PBEsol run on stishovite (SiO2), at 5 GPa finished: lowest zone-centre optic mode frequency (negative when imaginary) = 210.1 cm-1, mean phonon thermal conductivity κph at a temperature of 300 K = 97.47 W m⁻¹ K⁻¹, lattice thermal conductivity perpendicular to the c axis at 300 K = 77.75 W m⁻¹ K⁻¹, lattice thermal conductivity κL along c at 300 K = 136.9 W m⁻¹ K⁻¹, average lattice thermal conductivity of the isotopically pure crystal at 300 K = 99.92 W m⁻¹ K⁻¹ [experiment: SiO2 (P42/mnm) at ambient pressure: thermal conductivity = 80 W/(m K) (single crystal, 295 K, time-domain thermoreflectance)]